First-principles data

AsP2 (space group C2/m) | r2SCAN+rVV10 (remark: metallic, and in good metals electrons carry most of the heat) | K/G: 1.49 | longitudinal elastic wave velocity (vl): 3.83 km s⁻¹ | sound velocity vT (shear mode): 2.28 km s⁻¹ | Debye-averaged speed of sound: 2.53 km s⁻¹ | Debye temperature: 264 K | κ_min: 0.58 W/m-K
orthorhombic Zr4CoC2 (space group Cmcm) | r2SCAN (remark: metallic, and in good metals electrons carry most of the heat) | K/G: 1.62 | longitudinal elastic wave velocity (vl): 6.58 km s⁻¹ | sound velocity vT (shear mode): 3.83 km s⁻¹ | Debye-averaged speed of sound: 4.25 km s⁻¹ | Debye temperature: 505 K | κ_min: 1.3 W/m-K
ZnCoFe4O8 (space group R3m) | r2SCAN+U | K/G: 2.66 | longitudinal elastic wave velocity (vl): 7.28 km s⁻¹ | sound velocity vT (shear mode): 3.64 km s⁻¹ | Debye-averaged speed of sound: 4.09 km s⁻¹ | Debye temperature: 552 K | κ_min: 1.7 W/m-K
Pd5CuAl6 (space group Cmmm) | r2SCAN (remark: metallic, and in good metals electrons carry most of the heat) | K/G: 2.76 | longitudinal elastic wave velocity (vl): 5.72 km s⁻¹ | sound velocity vT (shear mode): 2.83 km s⁻¹ | Debye-averaged speed of sound: 3.18 km s⁻¹ | Debye temperature: 392 K | κ_min: 1.1 W/m-K
orthorhombic RbCuZrS3 (space group Cmcm) | r2SCAN | K/G: 1.51 | longitudinal elastic wave velocity (vl): 4.47 km s⁻¹ | sound velocity vT (shear mode): 2.65 km s⁻¹ | Debye-averaged speed of sound: 2.94 km s⁻¹ | Debye temperature: 309 K | κ_min: 0.68 W/m-K
hexagonal Y3RhGa3Ge2 (space group P-62m) | r2SCAN (remark: metallic, and in good metals electrons carry most of the heat) | K/G: 1.50 | longitudinal elastic wave velocity (vl): 5.15 km s⁻¹ | sound velocity vT (shear mode): 3.06 km s⁻¹ | Debye-averaged speed of sound: 3.39 km s⁻¹ | Debye temperature: 375 K | κ_min: 0.86 W/m-K
WNi6Cu (space group P4/mmm) | r2SCAN (remark: metallic, and in good metals electrons carry most of the heat) | K/G: 2.34 | longitudinal elastic wave velocity (vl): 5.75 km s⁻¹ | sound velocity vT (shear mode): 3.00 km s⁻¹ | Debye-averaged speed of sound: 3.36 km s⁻¹ | Debye temperature: 448 K | κ_min: 1.3 W/m-K
hexagonal Li2CuP (space group P63/mmc) | r2SCAN (remark: metallic, and in good metals electrons carry most of the heat) | K/G: 1.30 | longitudinal elastic wave velocity (vl): 6.23 km s⁻¹ | sound velocity vT (shear mode): 3.84 km s⁻¹ | Debye-averaged speed of sound: 4.24 km s⁻¹ | Debye temperature: 532 K | κ_min: 1.4 W/m-K
Sr2NBr (space group R-3m) | r2SCAN | K/G: 1.63 | longitudinal elastic wave velocity (vl): 4.47 km s⁻¹ | sound velocity vT (shear mode): 2.60 km s⁻¹ | Debye-averaged speed of sound: 2.88 km s⁻¹ | Debye temperature: 295 K | κ_min: 0.64 W/m-K
rhombohedral Y2Pt6B (space group R-3m) | r2SCAN (remark: metallic, and in good metals electrons carry most of the heat) | K/G: 4.22 | longitudinal elastic wave velocity (vl): 4.04 km s⁻¹ | sound velocity vT (shear mode): 1.71 km s⁻¹ | Debye-averaged speed of sound: 1.94 km s⁻¹ | Debye temperature: 227 K | κ_min: 0.64 W/m-K
RhZn2Ge (space group P63/mmc) | r2SCAN (remark: metallic, and in good metals electrons carry most of the heat) | K/G: 2.53 | longitudinal elastic wave velocity (vl): 5.01 km s⁻¹ | sound velocity vT (shear mode): 2.55 km s⁻¹ | Debye-averaged speed of sound: 2.86 km s⁻¹ | Debye temperature: 344 K | κ_min: 0.92 W/m-K
rhombohedral TaSe2 (tantalum(IV) selenide) (space group R-3m) | r2SCAN+rVV10 (remark: metallic, and in good metals electrons carry most of the heat) | K/G: 1.73 | longitudinal elastic wave velocity (vl): 3.00 km s⁻¹ | sound velocity vT (shear mode): 1.71 km s⁻¹ | Debye-averaged speed of sound: 1.90 km s⁻¹ | Debye temperature: 201 K | κ_min: 0.45 W/m-K; vs experiment: TaSe2 (1T, commensurate CDW (star-of-David), triclinic AC stacking, P-1): Debye temperature 206 K (single crystal, calorimetric, specific heat)